At the PBE level, AlB2-type LuB2 shows a ρλ figure of merit for basal-plane transport of 9.953 10⁻¹⁶ Ω m² and a c-axis resistivity–mean free path product of 11.96 10⁻¹⁶ Ω m². At the PBEsol level, MgZnO2 [Cm] shows a theoretical density of 4.262 g cm⁻³, an average nearest-neighbour interatomic distance of 1.968 Å, a cell length a of 11.71 Å, a unit cell dimension b of 3.270 Å, a c-axis lattice parameter of 5.612 Å and a cell angle beta (conventional cell) of 118.1 °. At the PBE0@PBE level, Ga3P2Sb [I-4m2, #119] shows a calculated band gap of 1.9 eV. Measurements on Ga3P2Sb (alloy, F-43m) find a band gap of 1.65 eV (film). At the PBEsol level, Li2AgAl [F-43m, #216] shows a density of electronic states g(E) within roughly 0.2 eV on either side of the Fermi level of 0.319 states/eV per atom, a Fermi-surface average of vF of 10.04 10⁵ m/s, a Voigt–Reuss–Hill shear modulus of 31.17 GPa, an isotropic Young's modulus in the Voigt–Reuss–Hill (VRH) scheme of 79.06 GPa, a c11 of 75.41 GPa and a c12 of 47.65 GPa. According to PBE+D3, MgZnTe2 [P-4m2, #115] has a formation energy referenced to the F-43m phases of ZnTe and MgTe of 17.34 meV/atom. At the PBEsol level, CaCl2 [Fm-3m, #225] shows a bulk modulus B of 44 GPa. According to PBEsol, L12 AlCu3 [Pm-3m, #221] has a theoretical density of 7.516 g cm⁻³, an average nearest-neighbour interatomic distance of 2.571 Å, a cell length a of 3.636 Å, a Cu–neighbour distance averaged over the 12 closest atoms of 2.571 Å and an Al–neighbour distance averaged over the 12 closest atoms of 2.571 Å. At the PET-OMAD-S (machine-learned potential) level, Lu [P6_3/mmc, #194] (-1% uniaxial strain along [0001]) shows an energy difference ΔE with respect to the unstrained lattice of 0.761 meV/atom and a tension-positive uniaxial stress of -0.901 GPa. At the PBEsol level, KN3 [R-3m, #166] shows an effective mass of electrons of 1.09 mₑ. According to PET-OMAD-S (machine-learned potential), ScAg2Mg [Fm-3m, #225] has a bulk modulus B of 76 GPa. According to PBE, ZrTaC2 [P4/mmm, #123] (remark: doubtful) has a density of electronic states g(E) within roughly 0.4 eV on either side of the Fermi level of 0.289 states/eV per atom and a formation energy referenced to the Fm-3m phases of ZrC and TaC of -9.024 meV/atom. According to SevenNet-l3i5 (machine-learned potential), fcc Cu (+2.25% biaxial strain in the (001) plane) has an atomic volume of 12 Å^3/atom. Experiment gives unstrained Cu (Fm-3m) a volume of 11.81 Å³/atom (diffraction). According to GFN1-xTB (tight binding), GeSi7 [P3m1, #156] has an atomic volume of 22 Å^3/atom. According to PBEsol, D022 TiAl3 has an atomic volume of 16 Å^3/atom. According to PBE, 3C-SiC [F-43m, #216] has a hole effective mass (harmonic mean over directions) of 0.495 mₑ. In the lab, it shows a hole mass of 0.45 m_e (3C). According to PBE0, SnSi3 [P3m1, #156] has a calculated lowest direct bandgap of 1.386 eV.